BaCr2O7 (C2/c): theory against experiment

Volume. Calculations give 16.04 Å³/atom with r²SCAN+U and 16.04 Å³/atom with r2SCAN. Measurements give 16.02 Å³/atom (diffraction).